Simulation summary

[DSH] Cd2MgSe3 [Cm], V_Se× (site 6 of 6), cell size N_atoms = 24: calculated largest eigenvalue gap in the neighborhood of the Fermi level = 2.177 eV, calculated HOMO-LUMO energy gap ΔE_HL = 2.177 eV
[DFT (PBEsol)] RhTa3Zr5 [Imm2]: E_f = -0.05 eV atom⁻¹
[MACE-MPA-0 (machine-learned potential)] Cu3CdCa4O8 [I4/mmm]: E_f = -1.89 eV atom⁻¹
[HSE06 hybrid DFT] Sn2TiO4 [P42/mbc], Si substituting for Sn, 1 in 8: calculated largest eigenvalue gap in the neighborhood of the Fermi level = 0.908 eV, calculated HOMO-LUMO energy gap ΔE_HL = 0.908 eV [experiment: Sn2TiO4 (P42/mbc): optical gap 1.5 eV (roughly, the onset of the photovoltage, at an unstated temperature, by surface photovoltage spectroscopy, on a powder)]
[DFT (PBEsol)] Fe3Ge [Pm-3m], Cd_Fe, sublattice concentration 1/24: density of electronic states g(E) within roughly 0.4 eV on either side of the Fermi level = 0.974 states/eV per atom, DOS spin polarization near E_F = -52.93 %, total magnetization of the cell = 46.52 Bohr magnetons, maximum spin magnetic moment on a single atom = 2.178 Bohr magnetons
[r2SCAN meta-GGA] Cu5Ta [P4/mmm], (110) surface plane, 7.7-Å-thick slab: mean NN distance = 2.481 angstrom, vertical distance between the film's topmost and bottommost nuclei = 5.766 angstrom, minimum interatomic distance = 2.432 angstrom
[MACE-MPA-0 (machine-learned potential)] ScAuAl [P-62c], neutral Al vacancy, 36-atom cell, from the pure elements (remark: doubtful): formation enthalpy = 1.80 eV
[r2SCAN+D3(BJ)-ATM] Zn3S2Se [I-4m2], O_i×, 30-atom host supercell, chemical potentials taken from the elemental phases: formation enthalpy = 0.21 eV
[r2SCAN+rVV10] β-GaS [P63/mmc], Mo substituting for S, 1 in 16: calculated HOMO-LUMO energy gap ΔE_HL = 0.000 eV
[HISS] AuGaS2 [Cc], (010) surface, 4.2 Å film: calculated band gap = 3.02 eV
[HSE06 hybrid DFT] Ti3Se4 [P6_3/m], Al_Ti, sublattice concentration 1/12: density of electronic states g(E) within roughly 0.4 eV on either side of the Fermi level = 0.382 states/eV per atom
[r2SCAN meta-GGA] SnAg2BaS2Se2 [C2], Te_Se, sublattice concentration 1/8: cell length a = 10.90 angstrom, b-axis length = 7.435 angstrom, unit-cell edge length c = 7.037 angstrom, doped-site bond distance d_avg, averaged over the 2 nearest neighbours = 2.707 angstrom, relative change in volume per atom = 1.434 %
[B3LYP] CrCsTe2 [C2/m]: magnetic moment per atom = 0.75 μ_B/atom
[HSE06 hybrid DFT] In4ZrSc5 [P4/mmm], (110) surface plane, 9.3-Å-thick slab (remark: doubtful: the cells may differ in a second way, such as a distortion that only some of them made, so their differences needn't come from the stated change): density of electronic states g(E) within roughly 0.2 eV on either side of the Fermi level = 0.522 states/eV per atom
[WC] Zn2Rh3Sb [P-3m1] (remark: doubtful: it includes the strain energy of another functional's geometry): E_f = -0.42 eV atom⁻¹
[HSE06 hybrid DFT] TlPd3H [Pm-3m]: density of electronic states g(E) within roughly 0.4 eV on either side of the Fermi level = 0.066 states/eV per atom
[optB88-vdW] SnPt8 [I4/mmm]: density of electronic states g(E) within roughly 0.2 eV on either side of the Fermi level = 0.999 states/eV per atom
[SG4] Cu4Yb3Si4 [C2/m], V_Yb× (12-fold site), cell size N_atoms = 33: density of electronic states g(E) within roughly 0.4 eV on either side of the Fermi level = 0.501 states/eV per atom
[r2SCAN meta-GGA] Sr2CaAl9 [R-3m], neutral Al vacancy (site 3 of 3), 48-atom cell: average nearest-neighbor outward relaxation at the defect site = -0.040 angstrom, largest displacement of a host atom = 0.286 angstrom
[PBEsol+DMFT] RhIr2Cr [I4/mmm]: long-time d-shell moment in the paramagnet (maximum over sites) = 1.124 Bohr magnetons, instantaneous d-shell moment (maximum over sites) = 2.328 Bohr magnetons
[DFT (PBEsol)] Rh3FeSc4 [I4/mmm], (100) surface plane, 4.5-Å-thick slab: surface energy = 1.79 J/m2
[r2SCAN meta-GGA] Ir3Rh [I4/mmm], (100) surface, 3.8 Å film: mean NN distance = 2.565 angstrom, vertical distance between the film's topmost and bottommost nuclei = 2.407 angstrom, minimum interatomic distance = 2.549 angstrom
[optB88-vdW] Al3Ir2 [P-3m1], V_Ir×, cell size N_atoms = 45: density of electronic states g(E) within roughly 0.4 eV on either side of the Fermi level = 0.458 states/eV per atom
[DFT (PBEsol)] Fe2LaKO6 [P4/mmm] (remark: doubtful): DOS spin polarization near E_F = -32.58 %
[r2SCAN meta-GGA] Zn4Pd2Pt3 [P-3m1], (10-10) surface plane, 11.1-Å-thick slab: workfunction = 4.82 eV
[PET-OMat-S (machine-learned potential)] Al6Ni5Pt [Cmmm]: E_f = -0.70 eV atom⁻¹
[r2SCAN+SOC] ZnAuLaCa [F-43m], (110) surface plane, 10.3-Å-thick slab: workfunction = 2.94 eV
[DFT (PBEsol)] CuYS2 [P3m1], (11-20) surface plane, 7.7-Å-thick slab: E_vac − E_VBM = 4.51 eV
[SOGGA] RbKGa2H2 [Cm]: excess enthalpy over a mechanical mixture of R-3m KGaH and R-3m RbGaH = 1.995 meV per atom
[HSE06 hybrid DFT] Cu2RuSc8 [C2/m], (110) surface plane, 8.9-Å-thick slab: density of electronic states g(E) within roughly 0.2 eV on either side of the Fermi level = 0.742 states/eV per atom
[MACE-MPA-0 (machine-learned potential)] Ni4Ti3As4 [I-42m], Ni_Ti× (site 2 of 2), 33-atom host supercell, chemical potentials taken from the elemental phases: formation enthalpy = 2.14 eV
[HSE06 hybrid DFT] CuScOS [P4/nmm], (101) surface plane, 9.9-Å-thick slab: calculated lowest direct bandgap = 2.774 eV